Within HISS+SOC, tetragonal intermetallic WPtCu in P4/nmm, No. 129 (under biaxial strain of +1% in the (110) plane) is found to have an average DOS within approximately ±0.2 eV of the Fermi level of 0.294 states/eV per atom, a strain energy of 2.178 meV atom⁻¹ and a mean biaxial stress (tension positive) of 2.461 GPa.
Within DFT-LDA, orthorhombic CaCdSn$_{2}$O$_{6}$ (calcium cadmium tin oxide) in Imm2, No. 44 (remark: doubtful: it includes the strain energy of another functional's geometry) is found to have a formation energy per atom of -2.15 eV atom⁻¹.
AlB2-type calcium disilicide was studied in MACE-MPA-0 (machine-learned potential), where its lowest zone-center optical phonon frequency (negative if imaginary) equals -60.72 cm^-1.
tetragonal LiSrSb (lithium strontium antimonide) in P4/nmm, No. 129 was studied in DFT (PBEsol), where its lowest zone-center optical phonon frequency (negative if imaginary) equals 73.12 cm^-1.
trigonal ordered Sc$_{0.25}$In$_{0.375}$Ga$_{0.375}$N in P3m1, No. 156 was studied in DFT (PBEsol) (remark: without LO-TO splitting), where its ω$_{max}$(Γ) equals 687 cm^-1.
rhombohedral NaRb$_{2}$TlF$_{6}$ (sodium rubidium thallium fluoride) in R$\bar{3}$, No. 148 (under biaxial strain of -2.25% in the (0001) plane) was studied in DFT-LDA, where its atomic volume equals 15.7 Å^3/atom.
trigonal NaGaSe$_{2}$ (sodium gallium selenide) in P$\bar{3}$m1, No. 164 was studied in LDA (VWN), where its computed band gap equals 0.73 eV.
CsCl-type CoGa was studied in HISS, where its atomic volume equals 11.2 Å^3/atom. In experiments on it, the volume is 11.98 Å³/atom (diffraction).
trigonal CGe$_{9}$Si$_{2}$ in P3m1, No. 156 was studied in PET-MAD-S 1.6 (machine-learned potential), where its lowest zone-center optical phonon frequency (negative if imaginary) equals 43.75 cm^-1.
tetragonal ScB$_{4}$N$_{5}$ in I$\bar{4}$m2, No. 119 was studied in MACE-MPA-0 (machine-learned potential) (remark: without LO-TO splitting), where its ω$_{max}$(Γ) equals 1059 cm^-1.
Rh2Co3Ni in C2/m was studied in SevenNet-l3i5 (machine-learned potential), where its atomic volume equals 12.2 Å^3/atom.
orthorhombic intermetallic Ta$_{2}$AuZn in Cmm2, No. 35 was studied in HSE06 hybrid DFT (remark: doubtful: it includes the strain energy of another functional's geometry), where its formation energy per atom equals -0.09 eV atom⁻¹.
Within B3LYP, trigonal Al$_{3}$As$_{2}$Sb in P3m1, No. 156 (2 GPa) is found to have a computed E$_{g}$ (direct) of 1.710 eV.
rhombohedral ordered Mg$_{0.6}$Zn$_{0.4}$S$_{0.6}$Se$_{0.4}$ in R3m, No. 160 was studied in AM05, where its computed E$_{g}$ (direct) equals 2.039 eV.
monoclinic ordered Bi$_{2}$Se$_{1.5}$S$_{0.5}$Te in Pm, No. 6 was studied in r2SCAN meta-GGA, where its CBM effective mass equals 0.16 mₑ.
monoclinic ZrGe$_{2}$S$_{2}$Se$_{4}$ in C2, No. 5 (at the lattice parameters of ZrHf$_{2}$S$_{2}$Se$_{4}$) was studied in rev-vdW-DF2, where its computed band gap equals 0.00 eV.
Within HSE06 hybrid DFT, orthorhombic intermetallic NbRuIrCu in Pmmm, No. 47 is found to have a bulk modulus K of 268 GPa.
Zr2Cd in I4/mmm was studied in BLYP, where its computed band gap equals 0.00 eV.
Within DFT (PBEsol), trigonal RbZnAlBr$_{6}$ (rubidium zinc aluminum bromide) in P312, No. 149 is found to have a lowest zone-center optical phonon frequency (negative if imaginary) of 47.05 cm^-1, a mean electronic dielectric constant ε$_{∞}$ of 3.280, a zero-frequency electronic refractive index (directional average) of 1.811 and a Δn (n$_{e}$ − n$_{o}$) of -0.191.
Within HSE06 hybrid DFT, ScRhCuZn in F-43m is found to have a bulk modulus K of 126 GPa.
monoclinic ordered Mg$_{0.4}$Cd$_{0.6}$Se$_{0.4}$S$_{0.6}$ in Cm, No. 8 was studied in DFT (PBEsol), where its static dielectric constant ε$_{0}$ equals 8.7.
HfTe in P-6m2 (at 8 GPa) was studied in DFT (PBEsol), where its computed band gap equals 0.00 eV.
Within r2SCAN meta-GGA, tetragonal intermetallic TiIr$_{2}$In in I4/mmm, No. 139 (at the lattice parameters of HfIr$_{2}$In) is found to have an electrical resistivity at 300 K of 18.0 μΩ·cm.
trigonal CsKPbF$_{6}$ (cesium potassium lead fluoride) in P3m1, No. 156 was studied in r2SCAN meta-GGA, where its formation energy per atom equals -2.62 eV atom⁻¹.